First-principles data

Formula & Space group & System & Functional & Remark & Result & observed \\
\hline
CdZnSSe & No. 156 & - & HSE06@PBE & - & theoretical Eg 2.29 eV & Cd0.5Zn0.5S0.5Se0.5 (wurtzite, P63mc): band gap 2.45 eV (film, 300 K, optical transmission) \\
Sn₂Ge₅Si & No. 121 & +1% equibiaxial strain in (001) & DFT-PBEsol & - & E(ε) − E(0) 1.533 meV atom⁻¹; average in-plane normal stress (+ tensile, − compressive) 1.033 GPa & - \\
strontium titanium lead oxide (Sr₂TiPbO₆) & No. 123 & - & SCAN & doubtful & hole conductivity effective mass (directional harmonic mean) 0.508 m0 & - \\
L12 AuCu₃ & - & - & DFT-PBEsol & - & V/N 12.8 Å3/atom & volume 13.08 Å³/atom (diffraction) \\